Formation energy, by material and method

KHF2 (I4/mcm). Calculations give -2.292 eV/atom with SevenNet-0 (machine-learned potential), -2.241 eV/atom with RPBE, -2.528 eV/atom with LDA and -2.494 eV/atom with PBE+D3. In the lab it is -221.72 kcal/mol, or -2.4037 eV/atom (formation enthalpy, α, 298 K), -927.7 kJ/mol, or -2.404 eV/atom (formation enthalpy, 298.15 K) and -219.98 kcal/mol, or -2.3848 eV/atom (formation enthalpy, 298 K).

C15 ScIr2. Calculations give -0.818 eV/atom with PBE0, -0.83 eV/atom with HSE06, -0.72 eV/atom with RPA, on the r2SCAN structure, -0.725 eV/atom with BEEF-vdW, with its ensemble's spread, -0.698 eV/atom with AM05, -0.743 eV/atom with PBE, -0.797 eV/atom with r2SCAN+rVV10, corrected for spin-orbit coupling and -0.742 eV/atom with LDA. Experiment gives -198.9 kJ/mol, or -0.6872 eV/atom (formation enthalpy, powder, direct synthesis calorimetry) and -199 kJ/mol, or -0.687 eV per atom (formation enthalpy, by direct synthesis calorimetry).

L12 Cu3Au (Pm-3m). Calculations give -0.042 eV/atom with LDA, -0.047 eV/atom with PBEsol, -0.037 eV/atom with r2SCAN+D3, -0.021 eV/atom with WC, -0.032 eV/atom with PET-MAD-S 1.6 (machine-learned potential), -0.047 eV/atom with PET-OMAD-S (machine-learned potential), -0.04 eV/atom with OFR2 and -0.041 eV/atom with r²SCAN. In the lab it is -29 kJ/mol, or -0.074 eV/atom (formation enthalpy, 320 K).

HfF4 (C2/c). Calculations give -4.07 eV/atom with r²SCAN. Experiment gives -461.4 kcal/mol, or -4.002 eV/atom (formation enthalpy, monoclinic, 298 K).

CsBrO3 (R3m). Calculations give -0.72 eV/atom with the RPA on formation and cohesion (on PBEsol's orbitals), -0.787 eV/atom with PBEsol, -0.963 eV/atom with MACE-MPA-0+D3(BJ) (machine-learned potential), -0.778 eV/atom with r2SCAN+D4, -0.721 eV/atom with PBE+D3, -0.693 eV/atom with r²SCAN, -0.587 eV/atom with HSE06 and -0.639 eV/atom with PBE. Measurements give -376 kJ/mol, or -0.779 eV/atom (formation enthalpy, hexagonal).

AuCl3 (P21/c). Calculations give -0.381 eV/atom with vdW-DF-cx, -0.312 eV/atom with PBE0, -0.312 eV/atom with HSE06, -0.328 eV/atom with HSE06, corrected for spin-orbit coupling, -0.456 eV/atom with LDA, -0.469 eV/atom with vdW-DF2, -0.353 eV/atom with PBE+D3 and -0.313 eV/atom with HSEsol. Measurements give -118 kJ/mol, or -0.306 eV/atom (formation enthalpy, 298 K), -117.6 kJ/mol, or -0.3047 eV/atom (formation enthalpy, 298.15 K) and -121 kJ/mol, or -0.314 eV/atom (formation enthalpy, 298 K).

Gd2W3O12 (C2/c). Calculations give -2.836 eV/atom with r²SCAN and -2.775 eV/atom with r2SCAN+U. Measurements give -4607 kJ/mol, or -2.809 eV/atom (formation enthalpy, 298 K).

MnP-type PdSi (Pnma). Calculations give -0.648 eV/atom with HSE06, -0.563 eV/atom with rMS-RPBEl, -0.625 eV/atom with PET-OMAD-S (machine-learned potential), -0.626 eV/atom with PBEsol, -0.62 eV/atom with LDA, -0.519 eV/atom with r2SCAN+rVV10, -0.533 eV/atom with PBE and -0.51 eV/atom with r²SCAN. In the lab it is -57.8 kJ/mol, or -0.3 eV/atom (formation enthalpy).